First-principles data

Task: estimate the DFT-r2SCAN result for Ag4TiTe2S2 (C2, monoclinic).
Answer: computed VBM–CBM gap 1.3 eV

Q: What does DFT-PBEsol give for ordered AlSe0.5S0.5 (Pmn21, orthorhombic)?
A: The volume is 24 Å³ per atom.

Task: estimate the MS2 result for Sc3AlO (Pmmm, orthorhombic).
Answer: ΔHf -1.4 eV per atom

Task: estimate the DFT-r2SCAN result for MoWGe4 (Cmmm) (at 3 GPa) (remark: without LO-TO splitting).
Answer: highest Γ-point phonon frequency 275 cm-1

Q: What does HSE06+D3(BJ) give for ordered InTe0.25Se0.25S0.5 (R3m, rhombohedral)?
A: The volume is 28 Å³ per atom.

Q: What does DFT (LDA) give for AlGa2B2P5 (Imm2, orthorhombic) (remark: doubtful: the gap is so narrow that the bands may be inverted)?
A: The harmonic mean of the directional hole effective masses is 0.405 mₑ.

Task: estimate the rVV10 result for Mo3Se2Te4 (P3m1, trigonal).
Answer: ΔHf -0.3 eV per atom

Q: What does DFT (LDA) give for Ni3Au3Pd2 (C222, orthorhombic)?
A: The density of states within about 0.4 eV of the Fermi energy is 1.462 states/eV per atom, the spin polarisation in the vicinity of the Fermi level is -42.48 % and the largest on-site spin moment is 0.633 μB.

Q: What does DFT-r2SCAN give for BeSiP2 (I-42d)?
A: The theoretical density is 2.463 g/cc, the nearest-neighbor distance averaged over all atoms is 2.194 angstrom, the lattice parameter along the a axis is 5.117 angstrom, the lattice parameter c is 10.20 angstrom and the average distance from the Be site to its 4 nearest neighbors is 2.174 angstrom.

Task: estimate the B1WC result for Ga4NAs2Sb (I-42m, tetragonal).
Answer: computed VBM–CBM gap 1.2 eV

Q: What does BEEF-vdW give for GeSi3C3Sn (Amm2)?
A: The volume is 14 Å³ per atom.

Q: What does DFT-r2SCAN give for CaYPd6Au4 (Immm, orthorhombic)?
A: The ΔHf is -0.5 eV per atom.

Q: What does MVS give for L21 MnFe2Si (-1.6% biaxial strain in the (110) plane)?
A: The magnetic moment per atom is 1.6 μ_B/atom.
Experimentally, unstrained MnFe2Si (Fm-3m) has a saturation moment per atom of 0.55 μB (polycrystal, 3 K, vibrating sample magnetometry).

Task: estimate the DFT-r2SCAN result for TiPt2Cu (I4/mmm, tetragonal).
Answer: phonon-induced electrical resistivity parallel to the basal plane at 300 K 16.23 micro-ohm cm, phonon-limited electrical resistivity ρc at 300 K 5.593 micro-ohm cm, dimensionless electron–phonon coupling λel-ph 0.191 and electron MFP at 300 K 12.48 nm

Q: What does DFT-PBEsol give for ordered FrCs0.5K1.5I3 (C2/m, monoclinic)?
A: The computed Eg (direct) is 3.651 eV.

Q: What does DFT-HSE06 give for Pt3Ag5 (R-3m, rhombohedral)?
A: The volume is 16 Å³ per atom.

Q: What does r2SCAN+D3(BJ) give for Sn2SiS2Se4 (P3m1, trigonal) (remark: without LO-TO splitting)?
A: The highest Γ-point phonon frequency is 454 cm-1.

Task: estimate the SevenNet-l3i5 (machine-learned potential) result for D03 Fe3Ga (Fm-3m, cubic) (+6.75% shear strain between [001] and [110]).
Answer: strain energy 15.63 meV/atom and shear stress τ 6.580 GPa

Task: estimate the DFT-PBEsol result for Na2CdSe2 (P3m1, trigonal) (remark: without LO-TO splitting).
Answer: highest Γ-point phonon frequency 249 cm-1

Q: What does RPA@r2SCAN give for Nb2TiMo (F-43m, cubic)?
A: The ΔHf is 0.0 eV per atom.

Q: What does DFT-r2SCAN give for CaZrO3 (R-3c, rhombohedral) (on the lattice of SrZrO3)?
A: The nearest-neighbor distance averaged over all atoms is 2.178 angstrom and the average distance from the Ca site to its 3 nearest neighbors is 2.374 angstrom.

Q: What does DFT-HSE06 give for Cs2AgBiBr6 double perovskite (at 6 GPa)?
A: The volume is 31 Å³ per atom.

Task: estimate the DFT-r2SCAN result for ordered Hf1.5Ti0.5CN (Cmmm, orthorhombic).
Answer: computed VBM–CBM gap 0.0 eV

Task: estimate the DFT-r2SCAN result for RbSnAlF6 (P1, triclinic) (remark: doubtful; without LO-TO splitting).
Answer: highest Γ-point phonon frequency 645 cm-1